Computed values

Compound  Space group  Case  Functional  Remark  Result  experiment
gaseous In(OMe)  -  name: methoxoindium  PBE0-D3(BJ)//ωB97X-D3(BJ)  not checked against measurements  vertical ionization energy 8.58 eV; adiabatic ionisation energy 8.16 eV  -
amorphous In-Ga-Zn-O (In:Ga:Zn = 1:3:2)  -  Zn atom (bonded to 4 O at 1.85 to 2.20 Å), pristine structure from quench run 7  r²SCAN  such values missed their lab check; a learned potential made the glass  ⁶⁷Zn quadrupole coupling C_Q (eQV_zz/h) 29.6 MHz; EFG tensor asymmetry 0.61  -
NaNbO3  Cc  -  HSE06 on r2SCAN+rVV10 geometries  functionals give different space groups  calculated band-gap energy 4.30 eV  NaNbO3 (Pbcm): optical gap 3.5 eV (at an unstated temperature, by electron energy-loss spectroscopy, on a polycrystal)
GaSb  -  carbon on the gallium site (C_Ga), in the q = +1 charge state  PBEsol  the host's gap nearly or wholly closes in this functional; sensitive to a small gap between the defect's levels  C–Sb bond-stretching force constant (4 nearest Sb neighbours) 4.1 eV/Å²  -
bare (100)-oriented silicon surface with asymmetric dimers in a primitive (2×2) pattern  -  surface Si atom (bonded to H and 3 Si; 0.3 Å below the adsorbate-free surface's top heavy atom) beside reacted HI (split into I (on Si) and H (on Si)), adsorbed at a surface density of 0.85 × 10¹⁴ per cm²  PBEsol ΔSCF on r2SCAN+rVV10 geometries  its lab check passed, but had no case like this; other products may be lower  Si 2p3/2 core-level binding energy (CLBE, from the surface's pre-adsorption vacuum level, aligned to one measured peak) 104.63 eV; Si 2p3/2 BE shift from the substrate signal 0.29 eV  -
fluorite CaF2  -  hydrogen–oxygen complex (H_i–O_F), most stable configuration of each charge state  DD-r2SCAN  the pair may not be bound; not checked against measurements  relaxation volume at charge +2, Fermi level at the top of the valence band 16.0 Å^3; defect relaxation volume in charge state +2 at E_F = E_CBM 38.8 Å^3; biaxial strain coefficient of the defect formation energy ((001) plane, tensile positive), lowest value over all orientations, charge state +2, Fermi energy at the valence-band edge -153 meV/%; biaxial strain coefficient of the defect formation energy ((001) plane, tensile positive), highest value over all orientations, charge state +2, Fermi energy at the valence-band edge -122 meV/%; rate of change of the formation energy with uniaxial-stress tensile strain along [110], q = +2, Fermi energy at the valence band edge, lowest value over orientations -57 meV/%; max. dE_f/dε over orientations (uniaxial stress ∥ [110], tensile ε > 0, q = +2, E_F = E_VBM) -25 meV/%  -
low-density amorphous InGaZnO4 (5.53 g/cm³)  -  O atom (bonded to 3 In and 1 Ga; 3.32 Å from the defect) at an O vacancy holding one H (charge +1; as H on metal; the missing O was bonded to 4 In; nearest metals In at 2.2 Å, In at 2.3 Å, In at 2.5 Å, In at 2.5 Å and Ga at 3.5 Å)  r²SCAN  such values missed their lab check; a learned potential made the glass  electric quadrupole coupling constant C_Q of the O-17 nucleus -1.68 MHz; EFG tensor asymmetry 0.20  -
HCOOH adsorbed on Mo(110) precovered with 1.7 PhEt per nm²  -  1.75 nm² cell, PhEt: ethylbenzene  optB88-vdW//rev-vdW-DF2  the same calculation in rev-vdW-DF2 missed its lab check on clean surfaces; the search may have missed a lower arrangement of the layer; the clean surface's cell may differ in width  change in adsorption energy relative to the clean surface (positive = weaker binding) -0.04 eV  -
gaseous RuCl2Br⁺  -  triplet, cation of: bromodichlororuthenium  r2SCAN-D4//ωB97X-D3(BJ)  the singlet is spin-contaminated, so the true gap is probably about twice this; a ground state's spin is unsure  singlet energy relative to the triplet (without ZPE) 0.37 eV  -
B migration toward the Ni/Si-terminated (111) face of NiSi from just beneath it  -  axes b < a < c, 1.3 B atoms/nm², from its most stable site 2.15 to 4.3 Å deep to that up to 2.15 Å deep  rev-vdW-DF2  not checked against measurements; the saddle leads to a state with a displaced host atom  energy barrier for the entire pathway, neglecting zero-point vibrational energy 0.37 eV  -
SiC (polytype 3C, space group F-43m, dopant N, Si-site dopant occupancy 3.7%, concentration 1.8×10²¹ cm⁻³)  -  ordered neutral dopants, r2SCAN lattice parameters of the pristine host, site symmetry 3m, spin-orbit coupling neglected  LAK on r2SCAN geometries  not checked against measurements  doping-induced shift of the lowest sublevel of the split conduction band edge (majority spin) -0.890 eV; spectral weight carried by the lowest component of the split majority-spin conduction band edge 9 %; majority-spin energy shift due to doping of the second-lowest-lying level of the split conduction band bottom 0.178 eV; spectral weight of the second-lowest level into which the conduction band edge splits (majority spin) 86 %  -
clean Si-Co-Si trilayer-terminated CoSi2(111)  -  O atom (bonded to C; O-C 1.18 Å) of intact adsorbed CoCp(CO)2, adsorbed at a surface density of 0.91 × 10¹⁴ per cm²  PBEsol ΔSCF on r2SCAN+rVV10 geometries  its lab check passed, but had no case like this; partly dissociated, with a bond stretched by over 18%  O 1s core-level binding energy relative to E_F (calibrated against one experimental peak) 531.26 eV  -